At the PET-OMat-S (machine-learned potential) level, CuSn2 (space group I4/mmm) shows a mean atomic volume of 22.1 Å³/atom.
According to RPBE, InP (space group P-6m2) has a N(E) within ~0.2 eV of E_F of 0.501 states/eV per atom, a mean Fermi velocity ⟨v_F⟩ of 8.182 10⁵ m/s and a relative energy vs. the sphalerite-type polymorph of 446.8 meV atom⁻¹.
According to PBE, HfTi5C3N3 (space group Pm) (strained +1.5% in shear between [001] and [010]) has a N(E) within ~0.4 eV of E_F of 0.320 states/eV per atom, a strain energy of 1.395 meV atom⁻¹ and a shear stress of 2.882 GPa.
According to PBE+D3(BJ), WReS4 (space group P-6m2) has a mean atomic volume of 17.2 Å³/atom.
According to HSE06, ordered CsCl0.5Br0.5 (space group P4/mmm) ((001) in-plane biaxial strain of +1.2%) has a calculated energy gap of 5.85 eV.
According to PBEsol, K2NiO2 (space group I4/mmm) ((001) in-plane biaxial strain of -1%) has an out-of-plane strain ε_⊥ for the (001) orientation of 0.492 %.
At the PBE level, ScAgOS (space group I-4m2) (remark: doubtful: the gap is so narrow that the bands may be inverted) shows a harmonic mean of the directional hole effective masses of 0.651 m₀.
At the PBE level, SiGe3O8 (space group Pmmm) shows a mean atomic volume of 9.2 Å³/atom.
At the r²SCAN level, Ru9Rh (space group P-6m2) ((0001) in-plane biaxial strain of -1.2%) shows a unit-cell parameter a of 2.674 angstrom, a lattice parameter c of 21.54 angstrom, a mass density of 12.61 g/cm³, an avg. NN distance r_NN of 2.637 angstrom, a shortest Ru–neighbor distance in the first coordination shell of 2.619 angstrom and a distance from ruthenium to the furthest atom in its first coordination sphere of 2.686 angstrom.
At the MACE-MPA-0 (machine-learned potential) level, ordered Ge0.5Si0.5O2 (space group P321) (P321 configuration, 62% heteroatomic pairs) shows a mean atomic volume of 17.3 Å³/atom.
At the PBEsol level, MgP2O6 (space group P42/mnm) shows a single-crystal elastic constant C13 of 140.9 GPa, a single-crystal elastic constant C33 of 635.6 GPa, a single-crystal elastic constant C44 of 168.9 GPa and an isotropic Poisson ratio (VRH) of 0.256.
Experiment gives SrTiO3 (Pm-3m) a volume of 11.91 Å³/atom (diffraction). According to TPSS, cubic SrTiO3 (space group Pm-3m) has a mean atomic volume of 12.1 Å³/atom.